Computed values

Crystal	Space group	System	Theory	Calculated bandgap energy [eV]	observed
B3P2Sb	Imm2	-	DD-RSH-CAM	1.1	-
ZnHg5S2Te4	P3m1	-	DFT-PBEsol	0.0	-
TiCo2Ga	I4/mmm	-	PBEsol+DMFT	0.0	-
HfSn2SiO8	Cmm2	-	DD-PBE0	4.4	-
V3Ta2TiC6	P4mm	-	hybrid DFT (HSE06)	0.0	-
LiCd2GaTe4	I-42m	-	rSCAN	1.7	-
BeZnSe2	P-4m2	-	hybrid DFT (HSE06)	3.5	-
PdPtS4Cl4	P-1	-	mTASK	0.2	-
Pb2Si3	C2/m	on the lattice of Sn2Si3	optPBE-vdW	0.0	-
V2WC2	R3m	-	DFT-PBEsol	0.0	-
FeNi2Se4	C2/m	-	optB86b-vdW	0.0	band gap 0 eV (metallic, no gap)
MnSe	Cmc2_1	-	PBEsol+U	2.5	MnSe (NaCl type, Fm-3m): band gap 2.5 eV
Ti3MgC	Pm-3m	at the lattice parameters of Ti3AlC	hybrid DFT (HSE06)	0.0	-
Ga4BP4Sb	R3m	under an applied pressure of 12 GPa	HSE12s	0.0	-
La2ZnTiO6	R-3	-	MS-B86bl	3.4	La2ZnTiO6 (P21/c): band gap 3.9 eV (powder, diffuse reflectance)
TiTa2Cr	P4/mmm	-	N12-SX	0.0	-
Sc6O	P-31m	-	optB88-vdW	0.0	-
RhCu2In	I-4m2	at the lattice parameters of RhZn2In	HISS	0.0	-
BaPbF2Br2	P4mm	-	DD-r2SCANH	5.2	-
Sr3CaO4	Pm-3m	-	SG4	3.2	-
BaCaGe2O6	Fm-3m	at the lattice parameters of BaSrGe2O6	HSE12	2.2	-
K4Cu4SeS3	Imm2	-	DFT (r2SCAN)	0.7	-
TcAgF6	R-3	-	DFT-PBEsol	0.0	-
TiPt2S2Se4	P3m1	(0001) biaxial strain, ε_∥ = -1.5%, ε_⊥ = 0	HSE06+D3(BJ)	0.0	-